Computed values

When TaSiC2 (P3m1) is calculated with SevenNet-0 (machine-learned potential) (remark: without LO-TO splitting), the top optical phonon is 829 cm-1.
We ran LDA on InPbS (R-3m) (at 1 GPa) and found that its density of states within about 0.2 eV of the Fermi level is 0.514 states/eV per atom.
When a 2D sheet of AlAsCuI (ε_biax = +4.8% in plane) is calculated with PBE (remark: doubtful), the energy relative to the unstrained cell is 25.96 meV/atom.
When tetragonal Co₇Mn (P4/mmm) (+2.4% biaxial strain parallel to (001), zero out-of-plane strain) is calculated with PBEsol, the net moment is 1.6 μB/atom.
We ran PBEsol on cubic NiZnZr₆ (Pm3̄) (+1.6% uniaxial deformation along [111]) and found that its density of states within about 0.2 eV of the Fermi level is 1.279 states/eV per atom, its energy relative to the unstrained cell is 0.633 meV/atom and its uniaxial stress, positive in tension is 0.774 GPa.
We ran PBE on trigonal ordered Cs₀.₅Li₁.₅O (P3̄m1) and found that its lowest optical phonon at the zone centre (negative if imaginary) is -46.45 cm⁻¹, its mean electronic relative permittivity is 2.722, its long-wavelength refractive index (mean over directions) is 1.650 and its birefringence (extraordinary less ordinary index) is -0.015.
We ran PBEsol on Zn2ZrTiO6 (C2/m) (+2% biaxial strain in the (001) plane) and found that its hole mass (harmonic mean over directions) is 1.897 m_e.
We ran PBE on tetragonal IrRu (P4/mmm) and found that its energy of formation is 0.0 eV/atom.
When SnGe5Se6 (Pm) is calculated with vdW-DF-C09 (remark: doubtful: the gap is so narrow that the bands may be crossed or inverted), the computed band gap is 0.1 eV.
When monoclinic B₃Co₅FO₉ (Cm) is calculated with r2SCAN, the largest spin moment on one atom is 2.730 μB.
We ran TPSS on monoclinic AsNb₃P₂ (Cm) (Cm ordering, 50% unlike pairs) (remark: doubtful: it includes the strain energy of another functional's geometry) and found that its energy of formation is -0.9 eV/atom.
We ran PBE on HfTiO4 (P-421m) (+6.75% shear strain between [100] and [001]) and found that its mean distance to the nearest neighbour is 1.972 Å, its shortest distance from Ti to its first shell of neighbours is 1.910 Å and its longest distance from Ti to its first shell of neighbours is 2.117 Å.
We ran PBEsol on polar orthorhombic O₂Zr and found that its longest distance from O to its first shell of neighbours is 2.249 Å.
When B2 FeRh is calculated with MACE-MPA-0 (machine-learned potential), the energy of formation is 0.0 eV/atom.
We ran PBEsol on cubic In (Pm3̄m) and found that its density of states within about 0.2 eV of the Fermi level is 0.534 states/eV per atom and its mean Fermi velocity is 13.46 10⁵ m/s.
We ran r2SCAN on ZnZr2NiIn (Cmmm) and found that its density of states within about 0.2 eV of the Fermi level is 0.548 states/eV per atom.
When orthorhombic GeSc (Cmcm) ((100)-plane biaxial strain: +0.5%) is calculated with PBEsol, the longest distance from Sc to its first shell of neighbours is 3.017 Å and the strain normal to the (100) plane is -0.358 %.
We ran HSE06@PBE on beta-N₄Si₃ (P6₃/m) (sheared by +1.5% between the [112̄0] and [11̄00] axes) and found that its computed smallest direct gap is 5.957 eV. As measured, unstrained N4Si3 (Fd-3m) has a band gap of 4.85 eV (powder, soft X-ray emission and absorption).
We ran TPSS on monoclinic O₈Ta₂TiW (Pm) and found that its density of states within about 0.4 eV of the Fermi level is 0.472 states/eV per atom.
When orthorhombic In₂KSb₂Y (Pmm2) (at 3 GPa) is calculated with LDA, the volume is 25 Å³/atom.
We ran PBE+U on cubic Gd₄IrSn (F4̄3m) and found that its net moment is 5.0 μB/atom.
We ran PBE on trigonal ordered In₀.₅Al₀.₅Sb (P3m1) and found that its volume is 33 Å³/atom.
When tetragonal Cl₆Cs₂LaNa (P4/mmm) (at 8 GPa) is calculated with LDA, the mean electron mass is 1.06 m_e.
We ran PET-OMat-S (machine-learned potential) on tetragonal ordered Ge₀.₁₂₅Si₀.₈₇₅ (P4̄m2) and found that its shear modulus (Hill average) is 58.79 GPa, its Young's modulus (Hill average) is 142.9 GPa, its elastic constant C11 is 171.6 GPa, its elastic constant C12 is 26.94 GPa, its elastic constant C13 is 53.59 GPa and its elastic constant C33 is 142.1 GPa.